{"formula": "Mg2Cd3Te5", "sg": "#5", "case": "(100) face, d_slab = 10.2 Å", "xc": "HSE03", "calculated smallest direct gap [eV]": 1.746, "measured": "Cd0.6Mg0.4Te (alloy, F-43m): band gap = 2.35 eV (film, 5 K)"}
{"formula": "Zr3GeN2", "sg": "P63/mmc", "case": "neutral Ge vacancy, 36-atom cell", "xc": "HISS", "density of states within about 0.4 eV of the Fermi level [states/eV per atom]": 0.298}
{"formula": "LiCu4Zn4", "sg": "#139", "xc": "SevenNet-0 (machine-learned potential)", "volume [Å³ per atom]": 13.0}
{"formula": "AgCdHgAlTe4", "sg": "#82", "xc": "HSE", "bulk modulus [GPa]": 42}
{"formula": "DySI", "sg": "Pmmn", "case": "sheet, 2 layers", "xc": "rVV10", "remark": "not the ground state", "work function [eV]": 6.15}
{"formula": "Ag2GaAl6", "sg": "#12", "case": "neutral interstitial N atom, 27-site supercell, all Δμ = 0 relative to the elemental phases", "xc": "GGA-PBEsol", "defect formation energy [eV]": -0.47}
{"formula": "Ta2Ni3", "sg": "#129", "case": "(100) face, d_slab = 4.7 Å", "xc": "r²SCAN", "mean distance to the nearest neighbour [Å]": 2.491, "distance between the film's outermost nuclei [Å]": 2.943, "shortest distance between two atoms [Å]": 2.468}
{"formula": "Rb2MoO2S2", "sg": "#15", "case": "substitutional vanadium impurity at the Mo site, 1 out of 4", "xc": "r²SCAN", "substitution energy [eV]": 0.16}
{"formula": "TiMoS3Te", "sg": "#156", "case": "substitutional In impurity at the Mo site (next to 6 S), 1 out of 6", "xc": "rev-vdW-DF2", "density of states within about 0.4 eV of the Fermi level [states/eV per atom]": 0.574}
{"formula": "Ir2AuZn3", "sg": "#123", "case": "(110) face, d_slab = 6.5 Å", "xc": "HISS", "calculated band gap [eV]": 0.00}
{"formula": "TiRuPtAl", "sg": "P4mm", "case": "Sc substituting for Ti, 1 in 8", "xc": "HSE", "density of states within about 0.4 eV of the Fermi level [states/eV per atom]": 0.257}
{"formula": "CoPd", "sg": "#166", "case": "(10-11) face, d_slab = 9.1 Å", "xc": "GAM", "work function [eV]": 4.61}